Calculations on SrMgCd (space group P-62m) with r2SCAN yield a ΔHf of -0.2 eV per atom. With r2SCAN, we obtain for NaPd3H4 (space group P-43m) a ΔHf of -0.1 eV per atom. With r2SCAN+rVV10, we obtain for SrRuPH (space group P4/nmm) a ΔHf of -0.9 eV per atom. With r2SCAN+rVV10, we obtain for Li2B2S5 (space group Cmcm) a ΔHf of -0.8 eV per atom. Calculations on Hg2SiSe4 (space group I-4) with r2SCAN+rVV10 yield a ΔHf of -0.4 eV per atom. With r2SCAN+D3, we obtain for SbF3 (space group P21/m) a ΔHf of -2.5 eV per atom. When SbF3 (Ama2) is measured, the formation enthalpy is -916 kJ/mol (298 K). Calculations on Ag2BiI5 (space group I4/m) with r2SCAN+rVV10 yield a ΔHf of -0.3 eV per atom. Calculations on Ca(BH4)2 (space group P42/m) with r2SCAN yield a ΔHf of -0.4 eV per atom. Calculations on Sr2FeO3 (space group Immm) with r2SCAN yield a ΔHf of -2.5 eV per atom. Calculations on valentinite (Sb2O3) with r2SCAN yield a ΔHf of -1.4 eV per atom. In the lab, it shows a formation enthalpy of -708.6 kJ/mol, or -1.469 eV/atom (valentinite, 298.15 K). With r2SCAN+rVV10, we obtain for CsBa2SnS4Cl (space group I4/mcm) a ΔHf of -1.9 eV per atom. Calculations on Sn3Se2S4 (space group P-3m1) with r2SCAN+rVV10 yield a ΔHf of -0.5 eV per atom. With r2SCAN, we obtain for Th3IrZn3Ga2 (space group P-62m) a ΔHf of -0.6 eV per atom. Calculations on RhOCl (space group Pmmn) with r2SCAN+rVV10 yield a ΔHf of -0.9 eV per atom. Calculations on CaInSe2 (space group P4/nmm) with PBEsol yield a ΔHf of -1.2 eV per atom. Calculations on Li2PtSn (space group F-43m) with r2SCAN yield a ΔHf of -0.7 eV per atom. Calculations on NbSe2I2 (space group C2/m) with r2SCAN+rVV10 yield a ΔHf of -0.7 eV per atom. With r2SCAN+rVV10, we obtain for BeP2O6 (space group I-42m) a ΔHf of -2.5 eV per atom. With r2SCAN, we obtain for CsCl-type ZrRu a ΔHf of -0.7 eV per atom. In experiments on it, the formation enthalpy is -137 kJ/mol, or -0.712 eV/atom (calorimetry). With PBEsol, we obtain for Li4Zn5Si3 (space group P-6m2) a ΔHf of -0.1 eV per atom. Calculations on Li2Mg(CN2)2 (space group P-3m1) with HSE06 yield a ΔHf of -0.6 eV per atom. With r2SCAN, we obtain for CaMgGe2O6 (space group R3) a ΔHf of -2.4 eV per atom. With PBEsol, we obtain for MgGa2 (space group P-62m) a ΔHf of -0.1 eV per atom. Experiment gives MgGa2 (phase not stated) a formation enthalpy of -0.09575 eV/atom (derived from measured fusion and liquid mixing enthalpies, fusion and mixing calorimetry). With r2SCAN+rVV10, we obtain for KAs4O6Br (space group P6/mmm) a ΔHf of -1.4 eV per atom. Calculations on ScCuSi (space group I4/mmm) with r2SCAN yield a ΔHf of -0.6 eV per atom. Calculations on Rb2TlGe3F9 (space group P3c1) with r2SCAN yield a ΔHf of -2.5 eV per atom. With r2SCAN, we obtain for TiSe2 (space group R-3m) a ΔHf of -1.3 eV per atom. With r2SCAN, we obtain for BeP2O4F4 (space group I-42d) a ΔHf of -2.7 eV per atom. With r2SCAN+rVV10, we obtain for ZrSnO4 (space group Pmmm) a ΔHf of -2.8 eV per atom. With PBEsol, we obtain for Mg3Ge (space group Fm-3m) a ΔHf of 0.0 eV per atom. Calculations on Mg3PbSe (space group R-3m) with r2SCAN+rVV10 yield a ΔHf of -0.3 eV per atom. Calculations on LiFe3NiP12 (space group R-3) with r2SCAN yield a ΔHf of -0.4 eV per atom.